Simulation summary

Calculations on GaIrHfMg [F-43m] with r2SCAN yield a volume per atom of 16.7 Å^3/atom.
Calculations on Cd5Rb [P6/mmm] with r2SCAN yield a volume per atom of 27.4 Å^3/atom.
Calculations on Pt6YB2 [P6/mmm] with r2SCAN yield a volume per atom of 16.3 Å^3/atom.
With PET-OMat-S (machine-learned potential), we obtain for ordered LiIn0.5Ga0.5Se2 [I-4] (under uniaxial strain of +1% in the [001] direction) a volume per atom of 25.6 Å^3/atom.
With rMS-RPBEl, we obtain for Heusler SnNi2Ti a volume per atom of 14.0 Å^3/atom. In the lab, it shows a volume of 14.11 Å³/atom (diffraction).
Calculations on BiIn2Au2Sb [R3m] with PBEsol yield a volume per atom of 25.2 Å^3/atom.
Calculations on Cs2SbOF5 [I4mm] with PBEsol yield a volume per atom of 21.6 Å^3/atom.
With OFR2, we obtain for ZnHfIn [I4mm] a volume per atom of 18.9 Å^3/atom.
Calculations on Ga2Al3La6Ge [C2] with HSE06 yield a volume per atom of 28.7 Å^3/atom.
Calculations on Hg5S2SeTe2 [R3m] with Stillinger-Weber (force field) yield a volume per atom of 28.8 Å^3/atom.
Calculations on InEu3O [Pm-3m] with r2SCAN yield a volume per atom of 25.5 Å^3/atom.
Calculations on Zn2HgSSe2 [Imm2] with PET-OMat-S+D3(BJ) (machine-learned potential) yield a volume per atom of 23.6 Å^3/atom.
With PET-OMAD-S (machine-learned potential), we obtain for Si6CSn4Ge [P1] a volume per atom of 22.1 Å^3/atom.
With r2SCAN+D3(BJ), we obtain for Ag4O3 [I41/amd] a volume per atom of 15.9 Å^3/atom.
Calculations on InAl5PAs5 [Pmm2] with PBEsol yield a volume per atom of 23.3 Å^3/atom.
With rVV10, we obtain for SeS [P1] (biaxially strained by +3% in the (010) plane) (remark: doubtful: it relaxed to a cell whose proportions differ from the given one's by over 8%) a volume per atom of 25.7 Å^3/atom.